First-principles data

formula, space group, case, theory, remark, result, experiment
orthorhombic SnGeO4(010), Cmmm, 13.1 Å thin film, DFT (PBEsol), -, surface energy per unit area 1.11 J/m², -
orthorhombic GaAlLu2B8(010), Amm2, 13.8 Å thin film, DFT (PBEsol), -, surface energy per unit area 2.97 J/m², -
zinc-blende InP(110), F-43m, 16.6 Å thin film, DFT (PBE), -, valence band maximum below the vacuum level 5.16 eV, "ionisation energy = 5.69 eV (zincblende, (110) face, 300 K, photoemission)"
Bi2O2Se, I4/mmm, -, SevenNet-0+D3(BJ) (machine-learned potential), -, formation energy from the elements -1.11 eV per atom, "formation enthalpy = -437.7 kJ/mol (298 K, temperature dependence of measured decomposition pressure)"
monoclinic Bi2Sb2Se3Te3, C2/m, -, DFT (PBEsol), -, computed VBM–CBM gap 0.00 eV, -
monoclinic Ni4Pt4Ge3Si5, Pm, -, DFT (PBEsol), -, density of states within about 0.4 eV of the Fermi energy 0.282 states/eV per atom, -
orthorhombic Al2CuIr(110), Cmme, 8.7 Å thin film, DFT (r2SCAN), -, density of states within about 0.2 eV of the Fermi energy 0.356 states/eV per atom, -
cubic Ta2NaO6, Fd-3m, -, MACE-MPA-0 (machine-learned potential), -, formation energy from the elements -2.59 eV per atom, -
2H-AlN(11-20), -, 7.8 Å thin film, DFT (r2SCAN), -, electron affinity χ 2.68 eV, "AlN (wurtzite, P63mc): electron affinity = 1.9 eV (298 K)"
monoclinic Nb3Ta3Hf2C8, Cm, -, PET-OMat-S (machine-learned potential), -, B_0 279 GPa, -
trigonal AlIn2Sb3(11-20), P3m1, 6.8 Å thin film, DFT (PBE), -, electron affinity χ 4.40 eV, -
orthorhombic CaI2, Pnnm, -, PET-OMat-S (machine-learned potential), -, mean atomic volume 42.9 Å³/atom, -
tetragonal CuCoAl2(110), P4/mmm, 8.0 Å thin film, DFT (r2SCAN), doubtful: it includes the strain energy of another functional's geometry, surface energy per unit area 1.79 J/m², -
cubic In3AlSb4, P-43m, -, HSEsol, doubtful: it includes the strain energy of another functional's geometry, mixing enthalpy with respect to F-43m AlSb and F-43m InSb 2.995 meV/atom, -
trigonal Te(0001), P3_121, 6.0 Å thin film, PET-MAD-S 1.6 (machine-learned potential), -, surface energy per unit area 0.34 J/m², -
zinc-blende AlAs, F-43m, "(110) surface, 10.1 Å film", DFT (PBE), -, surface energy per unit area 0.71 J/m², -
bcc Fe, Im-3m, -, optB88-vdW, -, magnetization M 2.19 μ_B/atom, saturation moment per atom = 2.22 μB (ground state)
orthorhombic Ga2InSb3(100), Imm2, 4.4 Å thin film, DFT (PBEsol), -, electron affinity χ 3.87 eV, -
beta-Ge3N4, P6_3/m, "C_N (site 1 of 2), sublattice concentration 1/24", B3LYP, doubtful, computed width of the largest electronic gap close to E_F 2.730 eV, -
delafossite RhCuO2, -, -, DFT (PBEsol), -, lattice parameter a 3.072 Å; c 16.95 Å; D_calc 7.135 g/cc; average nearest-neighbor distance 1.877 Å; minimum nearest-neighbour distance 1.824 Å, "a = 3.075, c = 17.165 Å (CsCl2I type)"
monoclinic Al2ScYN4, P2/m, "neutral Al_Sc, relative to the pure elements, supercell of 32 atoms", PET-OMat-S (machine-learned potential), -, defect formation energy 1.95 eV, -
trigonal GaInSb2(11-20), P3m1, 4.5 Å thin film, PET-OMat-S+D3(BJ) (machine-learned potential), -, surface energy per unit area 0.49 J/m², -
monoclinic In3Al3P4As2, Cm, -, GW (G0W0@PBE), -, computed VBM–CBM gap 2.00 eV, -
rutile VO2(100), -, 4.5 Å thin film, DFT (r2SCAN), -, density of states within about 0.2 eV of the Fermi energy 0.953 states/eV per atom, -